Q: What does PBEsol+DMFT at 600 K give for orthorhombic perovskite LaMnO3 (double counting: following, kelvin: 600)?
A: The magnetic ions' share of the states at the poorer edge of that gap is 0.0 %.

Task: estimate the r2SCAN+rVV10 result for monoclinic B1 H4 Li1 O4 in P2, #3.
Answer: net moment 0.00 μB per atom

Q: What does r2SCAN+rVV10 give for tetragonal Au1 Cl6 Cu1 K2 in I4/mmm, #139?
A: The net moment is 0.00 μB per atom.

Q: What does PBE give for tetragonal Cl1 Fe1 O3 Sr2 in P4/nmm, #129?
A: The energy of formation is -2.29 eV per atom.

Q: What does PBE give for Cs2KAs in P4/mmm?
A: The net moment is 0.00 μB per atom.

Task: estimate the HSE06 result for triclinic F7 In1 Rb1 Tl3 in P1, #1.
Answer: calculated least direct gap 5.04 eV, density 6.22 g/cm³ and energy above competing phases 9 meV/atom

Task: estimate the HSE06 result for cubic spinel ZnAl2S4.
Answer: net moment 0.00 μB per atom

Task: estimate the r2SCAN result for hexagonal B1 Hf3 Ni2 Rh3 in P-62m, #189.
Answer: energy of formation -0.82 eV per atom

Q: What does r2SCAN+U, with Eu²⁺ and U = 5 eV give for EuSiO3 in P212121?
A: The position of the lowest empty 4f level by r2SCAN+U is 13.3 eV and the position of the highest filled 4f level by r2SCAN+U is 2.6 eV.

Task: estimate the r2SCAN result for tetragonal Ge1 Mn2 Ru1 in P4/mmm, #123.
Answer: energy of formation -0.22 eV per atom

Q: What does r2SCAN give for cubic Cs2 Se4 W1 in Fd-3m, #227?
A: The volume is 41.4 Å³ per atom.

Task: estimate the r2SCAN result for monoclinic Al2 Hg1 Te4 in C2/m, #12.
Answer: net moment 0.00 μB per atom

Task: estimate the the RPA on formation and cohesion (on PBEsol's orbitals) result for trigonal Ni1 Pd1 Te2 in P-3m1, #164.
Answer: formation energy by the RPA -0.27 eV per atom

Q: What does r2SCAN, Reuss's bound at 300 K give for sapphire (Al2O3)?
A: The Reuss bulk modulus at 300 K by r2SCAN is 246.8 GPa.
Experiment gives it a bulk modulus of 252 GPa (300 K, isothermal, isotropic average from single-crystal moduli).

Task: estimate the r2SCAN result for trigonal In1 Mg2 Sb1 Te2 in P3m1, #156.
Answer: energy of formation -0.75 eV per atom

Q: What does r2SCAN+U with independent particles and HSE06's gap, where absorption reaches 1 per μm give for Ni7O8 in Fm-3m (gap: HSE06, wavelength: 589, thickness: 500) (remark: by direct transitions alone, 0.36 eV above the indirect gap)?
A: The photon energy at which absorption reaches 1 per μm is 2.87 eV.

Q: What does HSE06 give for monoclinic Ca1 Cl2 N2 Sr3 in Cm, #8?
A: The calculated band gap is 3.07 eV.

Task: estimate the r2SCAN+U result for monoclinic Mn1 Ni6 O8 in Cm, #8.
Answer: volume 9.6 Å³ per atom
In the lab, Mn1 Ni6 O8 (Fm-3m) shows a volume of 9.60 Å³/atom (diffraction).

Q: What does r2SCAN give for D03 YMg3?
A: The shear modulus is 30 GPa and the Young's modulus is 72 GPa.

Task: estimate the r2SCAN result for cubic Ge1 Rh1 Ti1 in F-43m, #216.
Answer: net moment 0.31 μB per atom

Q: What does r2SCAN give for antiperovskite Sc3PbB?
A: The energy of formation is -0.63 eV per atom.

Task: estimate the r2SCAN result for Fe2BeAl in Fm-3m (no spin).
Answer: energy of formation 0.20 eV per atom

Task: estimate the PBE result for hexagonal H1 Li1 Sb1 Y1 in P-6m2, #187.
Answer: energy of formation -0.78 eV per atom

Q: What does r2SCAN+rVV10 give for triclinic Al2Si3O8(OH)2·H2O in P1, #1?
A: The density is 2.67 g/cm³, the energy above competing phases is 45 meV/atom and the cohesive energy is 5.64 eV/atom.

Task: estimate the r2SCAN result for LiSc2AuSn2 in I-42d.
Answer: energy of formation -0.61 eV per atom

Q: What does TASK give for LiGa2BrCl6 in Cc?
A: The calculated excess of the least direct gap over the band gap in TASK is 0.01 eV.

Q: What does r2SCAN+U give for monoclinic Fe1 H1 Mn1 O4 in P21, #4?
A: The volume is 8.7 Å³ per atom.

Q: What does PBEsol give for orthorhombic Cu2 O5 Sr2 in Ima2, #46?
A: The volume is 12.8 Å³ per atom.

Task: estimate the r2SCAN result for hexagonal H6 Ni2 U1 in P6/mmm, #191 (non-spin-polarized).
Answer: volume 7.2 Å³ per atom

Task: estimate the r2SCAN result for AgSbTe2 in Fd-3m.
Answer: energy of formation -0.10 eV per atom
Measurements on AgSbTe2 (Fm-3m) find a formation enthalpy of -44.5 kJ/mol (298 K, EMF).

Task: estimate the r2SCAN result for monoclinic Ba1 C4 N4 Pt1 in C2/m, #12 (non-spin-polarized).
Answer: volume 20.1 Å³ per atom

Task: estimate the r2SCAN+U result for hexagonal Br3 Tl1 V1 in P63/mmc, #194.
Answer: largest atomic moment 2.54 μB, magnetisation 0.00 T and lead of parallel spins over the best other order -85 meV per magnetic atom